First-principles data

HfMn4Zn (F-43m)
functional: r²SCAN
remark: doubtful: a missing or small moment may come from starting with too little spin, or none
formation energy from the elements: 0.22 eV atom⁻¹

BaSrLa2N2O2 (R3m, no. 160), periodic 1/1 multilayer
functional: MACE-MPA-0+D3(BJ) (machine-learned potential)
formation energy from the elements: -2.15 eV atom⁻¹

SrCaAgMg (Pm, no. 6), periodic 1/1 multilayer
functional: r²SCAN+D3(BJ)
formation energy from the elements: -0.11 eV atom⁻¹

211 MAX phase vanadium aluminum carbide
functional: PET-MAD-S 1.6 (machine-learned potential)
formation energy from the elements: -0.61 eV atom⁻¹
observed: formation enthalpy = -188.3 kJ/mol (298 K, from measured equilibrium temperature)

Hf4C2TeSe (R3m), 1 + 1 superlattice
functional: PBEsol
formation energy from the elements: -1.07 eV atom⁻¹

Ca2MgBeSb2H2 (P3m1, no. 156), periodic 1/1 multilayer
functional: PBEsol
formation energy from the elements: -0.54 eV atom⁻¹

CaAsH (R3m, no. 160)
functional: PBEsol
formation energy from the elements: -0.70 eV atom⁻¹

Y6Ru4ZnCd (P4/mmm), 1 + 1 superlattice
functional: r²SCAN
formation energy from the elements: -0.40 eV atom⁻¹

VCoSiGe (Pmm2, no. 25), periodic 1/1 multilayer
functional: PET-OMat-S (machine-learned potential)
formation energy from the elements: -0.29 eV atom⁻¹

Cr4CoRh (Pmma), 2 + 2 superlattice
functional: PET-OMat-S (machine-learned potential)
formation energy from the elements: 0.13 eV atom⁻¹

SrNi2Ge (R-3m, no. 166)
functional: PBEsol
formation energy from the elements: -0.43 eV atom⁻¹

Co3Ru3Al5Ge (Cmm2, no. 35), periodic 1/1 multilayer
functional: r²SCAN
remark: doubtful: it includes the strain energy of another functional's geometry
formation energy from the elements: -0.57 eV atom⁻¹

Be4IrAl (F-43m, no. 216)
functional: PBEsol
formation energy from the elements: -0.59 eV atom⁻¹

Ca4CdSn2 (R-3m)
functional: r²SCAN+rVV10
remark: doubtful: it includes the strain energy of another functional's geometry
formation energy from the elements: -0.65 eV atom⁻¹

Hf2Ti2In (Pmmn, no. 59), periodic 2/2 multilayer
functional: PBEsol
formation energy from the elements: -0.08 eV atom⁻¹

Hg5ZnSeSTe4 (P3m1, no. 156), periodic 1/1 multilayer
functional: vdW-DF3-opt2
formation energy from the elements: -0.14 eV atom⁻¹